Simulation summary

PET-OMAD-S (machine-learned potential) predicts that stannite Cu2CdSiTe4 [I-42m, no. 121] (+1% biaxial strain parallel to (001)) has an average volume per atom of 27.6 Å³/atom.
DFT (LDA) gives Pb2SiC3 [P3m1, no. 156] an average volume per atom of 15.0 Å³/atom.
DFT (PBEsol) gives Mg3Sb2 [P-3m1] an average volume per atom of 25.8 Å³/atom. As measured, Mg3Sb2 (P-3m1) has a volume of 26.18 Å³/atom (diffraction).
DFT (PBEsol) gives MgSn4Se5 [R-3m, no. 166] (+0.5% biaxial strain parallel to (0001)) an average volume per atom of 25.4 Å³/atom.
AM05 predicts that TiV3C4 [Pmm2, no. 25] has an average volume per atom of 11.6 Å³/atom.
r2SCAN+rVV10 gives SrCaSc2P2O2 [Pm, no. 6] an average volume per atom of 22.4 Å³/atom.
r2SCAN+D3(BJ) predicts that Hg3Sb2Br2 [P-1, no. 2] has an average volume per atom of 34.3 Å³/atom.
DFT (PBEsol) predicts that Al3SbAs2 [I-4m2, no. 119] has an average volume per atom of 24.8 Å³/atom.
r2SCAN+D3(BJ)-ATM gives Cd2Zn3S3Se2 [Imm2, no. 44] an average volume per atom of 22.8 Å³/atom.
DFT (r2SCAN) predicts that CoSn2 [I4/mcm, no. 140] has an average volume per atom of 18.0 Å³/atom. When it is measured, the volume is 18.42 Å³/atom (diffraction).
vdW-DF3-opt1 predicts that Ba3V2O8 [R-3m, no. 166] (under an applied pressure of 4 GPa) has an average volume per atom of 15.0 Å³/atom. In experiments on Ba3V2O8 (R-3m) at ambient pressure, the volume is 15.88 Å³/atom (diffraction).
hybrid DFT (HSE06) gives HfZrZnIn [P4mm, no. 99] an average volume per atom of 20.0 Å³/atom.
rVV10 gives MgCu4Al [F-43m, no. 216] an average volume per atom of 14.0 Å³/atom.
rev-vdW-DF2 predicts that Al4PAsSb2 [R3m, no. 160] has an average volume per atom of 25.7 Å³/atom.
DFT (r2SCAN) gives L12 Ti3Al an average volume per atom of 16.5 Å³/atom. Experimentally, Ti3Al (P63/mmc) has a volume of 16.72 Å³/atom (300 K, diffraction).
DFT (PBEsol) predicts that B3N2As [I-4m2] (at 7.5 GPa) has an average volume per atom of 7.9 Å³/atom.